Q: What does TPSS give for 1T-PtSe2 in P-3m1 (at 1 GPa)?
A: The DOS near E_F (about ±0.2 eV) is 0.234 states/eV per atom.

Measurements on BaRuO3 (R-3m) at ambient pressure find a volume of 13.78 Å³/atom (diffraction).
Q: What does r²SCAN give for cubic perovskite BaRuO3 in Pm-3m (at 6 GPa) (remark: doubtful)?
A: The mean atomic volume is 12.6 Å³/atom.

Task: estimate the PET-OMat-S (machine-learned potential) result for Ru2Cu2AsSb in P4mm, tetragonal.
Answer: lowest Γ-point phonon frequency excluding acoustic modes (imaginary reported as negative) 92.07 cm^-1

Task: estimate the r²SCAN result for L12 Al3Lu (-1% biaxial strain in the (001) plane) (remark: doubtful).
Answer: average v_F 7.983 10⁵ m/s

Task: estimate the SCAN result for Ti3HfO8 in C2/m, monoclinic (remark: doubtful: it includes the strain energy of another functional's geometry).
Answer: formation energy -3.50 eV per atom

In experiments on WO3 (P21/c), the smallest direct gap is 3.5 eV (direct optical gap, photoelectrochemical).
Task: estimate the GGA-PBE result for tetragonal tungsten trioxide in P4/ncc, tetragonal.
Answer: computed minimum vertical band gap 1.196 eV

Task: estimate the PET-MAD-S 1.6 (machine-learned potential) result for GaSc2N3 in I4/mmm, tetragonal (on the lattice of Sc2AlN3).
Answer: elastic stiffness coefficient c44 168.4 GPa

As measured, Al2O3 (R-3c) has a volume of 8.48 Å³/atom (diffraction).
Q: What does PET-OMat-S (machine-learned potential) give for alpha-Al2O3 in R-3c?
A: The mean atomic volume is 8.8 Å³/atom.

Task: estimate the GGA-PBEsol result for iron monosilicide in P213, cubic (on the lattice of RuSi).
Answer: mean distance to the closest neighbouring atom 2.341 Å and average Fe-site bond length (13 nearest neighbors) 2.683 Å

In the lab, NaF (Fm-3m) shows a band gap of 11.5 eV (approximate).
Q: What does LDA give for B1 sodium fluoride?
A: The computed minimum vertical band gap is 6.136 eV.

Task: estimate the PBE+D3 result for SnSi5C6 in P3m1, trigonal (-0.8% biaxial strain in the (0001) plane).
Answer: direction-averaged hole mass m_h (harmonic mean) 0.617 m₀, strain energy 2.320 meV/atom and average in-plane stress (tensile positive) -4.246 GPa

Task: estimate the GGA-PBEsol result for SnTiCd2O6 in R3, rhombohedral (+2% biaxial strain in the (0001) plane) (remark: doubtful).
Answer: direction-averaged hole mass m_h (harmonic mean) 1.487 m₀ and strain energy 8.976 meV/atom

Task: estimate the HSE06@PBE result for GaInY2O6 in P-6m2, hexagonal (+1% biaxial strain in the (0001) plane).
Answer: computed energy band gap 3.88 eV

Q: What does rVV10 give for Sn4SSeTe2 in Pm?
A: The formation energy is -0.38 eV per atom.

Task: estimate the GGA-PBE result for B2 CuTi in Pm-3m, cubic (started as P4/mmm) (remark: doubtful: the cells may be in different spin or electronic states, so their differences needn't come from the stated change).
Answer: net spin moment 0.44 μ_B/atom

Q: What does SevenNet-l3i5 (machine-learned potential) give for V3MoO8 in C2/m, monoclinic (+1.5% biaxial strain in the (001) plane, other dimensions held)?
A: The strain energy is 6.743 meV/atom and the average in-plane stress (tensile positive) is 6.518 GPa.

Q: What does GGA-PBEsol give for VZrHfO6 in P3m1, trigonal?
A: The a-axis length is 3.507 Å, the lattice parameter c is 8.468 Å, the mass per unit volume is 7.671 g cm⁻³ and the mean distance to the closest neighbouring atom is 2.091 Å.

Q: What does SevenNet-l3i5 (machine-learned potential) give for TiHfSr2O6 in Amm2, orthorhombic?
A: The mean atomic volume is 13.4 Å³/atom.

Q: What does LDA give for Mo2Ta2O11 in R-3m, rhombohedral (remark: doubtful)?
A: The direction-averaged hole mass m_h (harmonic mean) is 2.164 m₀.

Q: What does SCAN give for Al2GaAs2Sb in Imm2, orthorhombic (remark: doubtful: it includes the strain energy of another functional's geometry)?
A: The formation energy is -0.41 eV per atom.

As measured, LiOH (P4/nmm) has a volume of 9.08 Å³/atom (diffraction).
Q: What does r2SCAN+D4 give for lithium hydroxide in P4/nmm, tetragonal?
A: The mean atomic volume is 8.4 Å³/atom.

Q: What does MACE-MPA-0 (machine-learned potential) give for Ni3CoSiGe3 in Pm, monoclinic?
A: The B_0 is 143 GPa.

Task: estimate the GGA-PBEsol result for InAuO2 in P3m1, trigonal.
Answer: DOS near E_F (about ±0.2 eV) 0.402 states/eV per atom and average v_F 2.701 10⁵ m/s

In the lab, unstrained SiC (27-layer polytype, R3m) shows a volume of 10.34 Å³/atom (diffraction).
Task: estimate the GGA-PBEsol result for 27R-SiC in R3m (+1.2% biaxial strain in the (0001) plane).
Answer: mean atomic volume 10.6 Å³/atom